Task: estimate the PET-OMAD-S (machine-learned potential) result for HfTi3N4 (Pm-3m, cubic).
Answer: bulk modulus 247 GPa

In the lab, unstrained Ta (Im-3m) shows a plasma energy of 6.2 eV and a plasma energy of 7.2 eV (295 K, Drude fit).
Q: What does DFT-PBE give for Ta (Im-3m) (+1% biaxial strain in the (001) plane, other dimensions held)?
A: The density of states within about 0.2 eV of the Fermi level is 1.330 states/eV per atom, the mean Fermi velocity is 5.990 10⁵ m/s, the Drude plasma energy (mean over directions) is 8.873 eV, the Drude plasma energy (in the basal plane) is 8.836 eV, the Drude plasma energy (along c) is 8.945 eV and the resistivity times mean free path, ρλ (mean over directions) is 4.233 10⁻¹⁶ Ω m².

In the lab, Ag (Fm-3m) shows a C44 of 46 GPa (cubic, single crystal, 298 K), a Poisson's ratio of 0.37 (fcc, annealed), a longitudinal speed of sound of 3.65 km/s (isotropic), a transverse speed of sound of 1690 m/s (fcc) and a Debye temperature of 225 K (compiled low-temperature limit).
Task: estimate the DFT (LDA) result for Ag (Fm-3m).
Answer: elastic constant C44 59.06 GPa, Poisson's ratio (Hill average) 0.372, longitudinal speed of sound in a polycrystal 4.130 km/s, transverse speed of sound in a polycrystal 1.862 km/s and elastic Debye temperature 247.9 K

Task: estimate the DFT (r2SCAN) result for Ta2NbN3 (R32, rhombohedral) (+3.6% (0001) biaxial strain).
Answer: theoretical band gap 0.00 eV

Task: estimate the DFT-PBE result for PbH2 (P42/mnm, tetragonal).
Answer: density of states within about 0.2 eV of the Fermi level 0.139 states/eV per atom

Task: estimate the DFT (LDA) result for CoNi3Al4 (Im-3m, cubic).
Answer: net moment 0.00 μB per atom

Task: estimate the r2SCAN+D3(BJ) result for KCl (at 4 GPa).
Answer: hole mass (harmonic mean over directions) 1.385 m_e

When SrO (Fm-3m) is measured, the smallest direct gap is 5.79 eV (at X, at an unstated temperature, by optical measurements, on a single crystal).
Q: What does HSE06@PBE give for rock-salt SrO (Fm-3m) (+1% biaxial strain in the (111) plane, other dimensions held)?
A: The theoretical smallest direct gap is 5.105 eV.

Task: estimate the GW (G0W0@PBE) result for antifluorite Li2Te (Fm-3m, cubic).
Answer: theoretical band gap 3.62 eV

Measurements on Mg2Sn (Fm-3m) find a highest zone-centre phonon of 221 cm⁻¹ (antifluorite, ceramic, 300 K, Raman spectroscopy).
Q: What does optB88-vdW give for cubic Mg2Sn (remark: without LO-TO splitting)?
A: The top optical phonon is 224 cm⁻¹.

Task: estimate the hybrid DFT (HSE06) result for wurtzite MgS (P63mc, hexagonal).
Answer: theoretical band gap 4.55 eV

Task: estimate the PET-OMat-S (machine-learned potential) result for NbW (Pm-3m, cubic).
Answer: volume 17.1 Å³ per atom

Task: estimate the DFT-PBEsol result for InCu2Sb (P-6m2, hexagonal).
Answer: elastic Debye temperature 281.1 K

Task: estimate the mBJ result for ZrSiC2 (R3m, rhombohedral) (at 20 GPa).
Answer: theoretical band gap 1.42 eV

Q: What does DFT (LDA) give for Al2GaN3 (P-3m1)?
A: The mean electron mass is 0.35 electron masses.

Q: What does DFT-PBE give for rock-salt LiCl (Fm-3m) (+1.2% biaxial strain in the (001) plane) (remark: doubtful)?
A: The hole mass (harmonic mean over directions) is 1.191 m_e.

Q: What does DFT-PBEsol give for löllingite-type RuAs2 (remark: without LO-TO splitting)?
A: The top optical phonon is 306 cm⁻¹.

Task: estimate the DFT-PBEsol result for VZr2N3 (I4/mmm) (remark: not the ground state).
Answer: transverse speed of sound in a polycrystal 4.518 km/s and elastic Debye temperature 673.5 K

Task: estimate the PET-OMAD-S (machine-learned potential) result for SrPd2Si2 (I4/mmm).
Answer: elastic constant C44 59.02 GPa, Poisson's ratio (Hill average) 0.298, longitudinal speed of sound in a polycrystal 4.860 km/s, transverse speed of sound in a polycrystal 2.609 km/s and elastic Debye temperature 330.5 K

Q: What does DFT (LDA) give for KLaS2 (R-3m, rhombohedral)?
A: The theoretical smallest direct gap is 2.688 eV.

Task: estimate the DFT (r2SCAN) result for NbMo2 (I4/mmm, tetragonal).
Answer: resistivity times mean free path, ρλ (mean over directions) 8.566 10⁻¹⁶ Ω m², resistivity times mean free path, ρλ (in the basal plane) 8.070 10⁻¹⁶ Ω m², resistivity times mean free path, ρλ (along c) 9.767 10⁻¹⁶ Ω m², Poisson's ratio (Hill average) 0.313, longitudinal speed of sound in a polycrystal 6.245 km/s and transverse speed of sound in a polycrystal 3.256 km/s

Task: estimate the EAM (force field) result for PtAu (P4/mmm, tetragonal).
Answer: volume 17.0 Å³ per atom

Task: estimate the DFT-PBEsol result for YScAl2N4 (P4mm, tetragonal).
Answer: volume 10.9 Å³ per atom

Experiment gives MgO (Fm-3m) a Poisson's ratio of 0.18 (cubic), a longitudinal speed of sound of 9.71 km/s (Voigt-Reuss-Hill average of measured elastic constants), a transverse speed of sound of 6.049 km/s (rock salt, 300 K, Hill average of single-crystal elastic constants, ultrasonic pulse) and a Debye temperature of 946 K (limit as T approaches 0 K).
Task: estimate the DFT-PBEsol result for MgO.
Answer: Poisson's ratio (Hill average) 0.186, longitudinal speed of sound in a polycrystal 9.527 km/s, transverse speed of sound in a polycrystal 5.915 km/s and elastic Debye temperature 920.9 K

When unstrained GaAs (sphalerite, F-43m) is measured, the band gap is 1.43 eV (at Γ).
Task: estimate the HSE06@PBE result for GaAs ([110] axis strained uniaxially by -1.2%).
Answer: theoretical smallest direct gap 1.229 eV

Experiment gives K3Bi (P63/mmc) a volume of 45.17 Å³/atom (diffraction).
Task: estimate the SevenNet-0 (machine-learned potential) result for cubic K3Bi.
Answer: volume 41.8 Å³ per atom

Q: What does GFN1-xTB (tight binding) give for zinc-blende SiGe?
A: The mean electron mass is 0.31 electron masses.

In the lab, unstrained YZn (Pm-3m) shows a volume of 22.90 Å³/atom (diffraction).
Q: What does MACE-MPA-0 (machine-learned potential) give for B2 YZn ([001] axis strained uniaxially by -1.5%)?
A: The volume is 22.7 Å³ per atom.

In the lab, SiO2 (amorphous) shows an electron mobility of 20 cm²/(V s) (300 K, lattice mobility) and an electron mobility of 21 cm²/(V s) (drift mobility, low-field, fused quartz). In the lab, SiO2 (amorphous, vitreous) shows an electron mobility of 20 cm²/(V s) (approximate value).
Q: What does PBEsol on HSE06 bands with spin–orbit coupling give for stishovite (SiO2) (P42/mnm)?
A: The electron mobility at 300 K (mean over directions) is 375.7 cm²/(V s), the electron mobility at 300 K (in the basal plane) is 342.8 cm²/(V s), the electron mobility at 300 K (along c) is 441.4 cm²/(V s), the electron mobility at 300 K (along the stress) is 342.8 cm²/(V s) and the electron mobility at 300 K (across the stress, on average) is 392.1 cm²/(V s).

Experimentally, ZnS (F-43m) has a band gap of 3.6 eV (β, 0 K).
Q: What does DFT-PBE give for zinc-blende ZnS?
A: The theoretical band gap is 2.23 eV.

Task: estimate the PET-OMAD-S (machine-learned potential) result for GaAl3N4 (P-4m2, tetragonal) ([001] axis strained uniaxially by +2%) (remark: without LO-TO splitting).
Answer: top optical phonon 805 cm⁻¹

Q: What does DFT (r2SCAN) give for CuAl2 (Fm-3m, cubic) (using the AuAl2 cell parameters)?
A: The density of states within about 0.2 eV of the Fermi level is 0.296 states/eV per atom, the mean Fermi velocity is 11.40 10⁵ m/s, the Drude plasma energy (mean over directions) is 7.754 eV and the resistivity times mean free path, ρλ (mean over directions) is 10.05 10⁻¹⁶ Ω m².